First-principles data

| crystal | symmetry | system | theory | remark | result | experiment |
|---|---|---|---|---|---|---|
| MoGeSi | I4mm | interstitial H | DFT (r2SCAN) | - | H–host binding energy for a single guest atom -1.13 eV; volume change on inserting one H atom 3.6 Å3; change in total magnetization of the cell upon insertion of one H atom 0.00 Bohr magnetons | - |
| Hf6Zr8Pd7 | I4/mmm, No. 139 | - | DFT (PBEsol) | - | net magnetization 0.00 μB/atom | - |
| LiGaSi2O6 clinopyroxene | C2/c, No. 15 | - | hybrid DFT (HSE06) | - | theoretical smallest valence-to-conduction band separation at the same k-point 6.62 eV; calculated density 3.72 g/cm3 | - |
| Ga2Se2S | R3m, No. 160 | - | r2SCAN+rVV10 | - | compression modulus 41 GPa | - |
| RhBe2Al | Fm-3m, No. 225 | - | DFT (r2SCAN) | - | compression modulus 170 GPa | - |
| Rb2SrF4 | Pbam, No. 55 | - | r2SCAN+rVV10 | - | formation energy -3.46 eV atom⁻¹ | - |
| α-VO(SO4) | P4/n | - | r2SCAN+rVV10 | - | cell volume per atom 10.7 A^3/atom | volume 11.48 Å³/atom (diffraction) |
| MnF2 | Pbcn | - | r2SCAN+U | - | shear modulus 25 GPa; Young's modulus of elasticity 69 GPa | MnF2 (P42/mnm): shear modulus 30 GPa (single crystal, Voigt-Reuss-Hill average of measured single-crystal constants) |
| Zr2VSi2(111) | P4/mbm, No. 127 | - | DFT (r2SCAN) | - | surface energy γ 2.12 J m⁻² | - |
| MgPd2Sb(210) | Fm-3m, No. 225 | - | DFT (r2SCAN) | perhaps lowered by a distortion | surface energy γ 0.92 J m⁻² | - |
| rutile HfO2 | P4_2/mnm, No. 136 | - | DFT (r2SCAN) | - | calculated density 9.27 g/cm3; cohesive energy (E_coh) 7.78 eV atom⁻¹ | HfO2 (phase not stated): cohesive energy 7.815 eV per atom (heats of formation); HfO2 (tetragonal, P42/nmc): density 10 g/cm³ (high-temperature form) |
| MgMo6Se8 | P-1, No. 2 | - | hybrid DFT (HSE06) | - | theoretical electronic band gap 0.00 eV | - |
| CsCuHfSe3(010) | Cmcm, No. 63 | slab: large | the study of adsorption in HSE06 (starting from r2SCAN+rVV10's structures) | - | E_ads of CO (HSE06) -0.12 eV | - |
| Ba4Sr3O2(O2)5 | I4/mmm, No. 139 | - | hybrid DFT (HSE06) | - | cell volume per atom 16.6 A^3/atom | - |
| SbSBr | Pnma, No. 62 | - | r2SCAN+rVV10 | - | net magnetization 0.00 μB/atom | - |
| Er4Mg3Si2 | P2/m, No. 10 | - | DFT (r2SCAN) | - | shear modulus 34 GPa; Young's modulus of elasticity 85 GPa | - |